Calculated properties

Experiment gives CaGeO3 (P-1) a = 7.292 Å (crystal structure refinement, on the paper's own axes).
Q: What does r²SCAN give for CaGeO3 wollastonite [P-1]?
A: The cell parameter a is 7.301 Å, the b is 7.543 Å and the c is 8.135 Å.

Task: estimate the r²SCAN result for NiAuSn3 [P21/c].
Answer: cell parameter a 7.523 Å, b 6.483 Å, c 9.771 Å, mass density 9.793 g/cm3, mean nearest-neighbour distance 2.656 Å and cell angle beta (conventional cell) 119.5 deg

Q: What does r²SCAN give for Ba4In2O [P21/m]?
A: The cell parameter a is 8.506 Å, the b is 7.552 Å and the c is 9.175 Å.

Task: estimate the r²SCAN result for Ir2Ni5Ga [Fmmm].
Answer: cell parameter a 5.175 Å, b 7.127 Å and c 10.27 Å

Task: estimate the r²SCAN result for Ag substituting for Au in AuCl [I41/amd] (1 in 16).
Answer: cell parameter a 6.883 Å, c 8.665 Å, average distance from the impurity site to the 2 nearest atoms 2.401 Å and relative change in mean atomic volume -0.353 %

Q: What does r²SCAN give for Ti2Mo2Rh [I4/mmm]?
A: The cell parameter a is 3.117 Å, the c is 15.72 Å, the mass density is 8.493 g/cm3, the mean nearest-neighbour distance is 2.686 Å and the shortest interatomic distance is 2.669 Å.

Q: What does r²SCAN give for a Ta_Ti center in Ti2MoSb [P4/mmm] (1-in-16 replacement)?
A: The cell parameter a is 3.448 Å, the c is 5.827 Å, the average distance from the impurity site to the 14 nearest atoms is 3.031 Å and the relative change in mean atomic volume is 0.337 %.

Experimentally, ZnMoO4 (P-1) has a density of 4.34 g/cm³.
Task: estimate the HSE result for ZnMoO4 [P21/c].
Answer: cell parameter a 6.014 Å, b 10.24 Å, c 11.86 Å, mass density 2.376 g/cm3, mean nearest-neighbour distance 1.777 Å and cell angle beta (conventional cell) 120.4 deg